Computed values

At the Stillinger-Weber (force field) level, a sheet of WMoS4 (+4% biaxial strain in its plane) (remark: without LO-TO splitting) shows an ω_max(Γ) of 496 1/cm.
According to SevenNet-0 (machine-learned potential), Pb2SbTaO6 (space group Amm2) (remark: without LO-TO splitting) has an ω_max(Γ) of 805 1/cm.
At the MACE-MPA-0 (machine-learned potential) level, Pb4SSeTe2 (space group P3m1) (remark: without LO-TO splitting) shows an ω_max(Γ) of 221 1/cm.
According to GGA-PBE, AuLi3 (space group Fm-3m) (remark: without LO-TO splitting) has an ω_max(Γ) of 365 1/cm.
At the GGA-PBEsol level, GaInN2 (space group R-3m) (on the lattice of GaScN2) (remark: without LO-TO splitting) shows an ω_max(Γ) of 620 1/cm.
At the GGA-PBE level, a 2D form of GaS (remark: without LO-TO splitting) shows an ω_max(Γ) of 358 1/cm.
According to GGA-PBE, Ga2NSb (space group R3m) (remark: without LO-TO splitting) has an ω_max(Γ) of 515 1/cm.
According to r²SCAN, C2NbTa (space group P4/mmm) (+0.75% strain applied along the [110] axis) (remark: without LO-TO splitting) has an ω_max(Γ) of 604 1/cm.
According to GGA-PBE, CdS (space group F-43m) (with the lattice vectors of CdSe) (remark: without LO-TO splitting) has an ω_max(Γ) of 165 1/cm. In the lab, CdS (F-43m) shows a highest zone-centre phonon of 246 cm⁻¹ (film, 4.1 nm, 100 K, in situ resonant Raman).
According to MEAM (force field), CoFeMnNi5 (space group Pmm2) (remark: without LO-TO splitting) has an ω_max(Γ) of 304 1/cm.
According to PET-OMat-S (machine-learned potential), Co2Cu (space group P-3m1) (remark: without LO-TO splitting) has an ω_max(Γ) of 284 1/cm.
At the SevenNet-0 (machine-learned potential) level, Gd2Au2GaSb (space group P-6m2) (remark: without LO-TO splitting) shows an ω_max(Γ) of 179 1/cm.
According to GGA-PBEsol, O2Ti (space group Pnma) (remark: without LO-TO splitting) has an ω_max(Γ) of 1007 1/cm. Experimentally, O2Ti (rutile, P42/mnm) has a highest zone-centre phonon of 826 cm⁻¹ (B2g, highest Raman-active mode).
According to PET-OMat-S (machine-learned potential), CoNiSi4 (space group P4/mmm) (+2% strain applied along the [001] axis) (remark: without LO-TO splitting) has an ω_max(Γ) of 379 1/cm.
According to SevenNet-0 (machine-learned potential), Ba3SeSi (space group Pm-3m) (remark: without LO-TO splitting) has an ω_max(Γ) of 185 1/cm.
According to GGA-PBE, Ruddlesden-Popper O4Sr2Ti (space group I4/mmm) (-1% isotropic strain within the (110) plane) (remark: without LO-TO splitting) has an ω_max(Γ) of 554 1/cm. In experiments on unstrained O4Sr2Ti (I4/mmm), the highest zone-centre phonon is 578 cm⁻¹ (powder, Raman).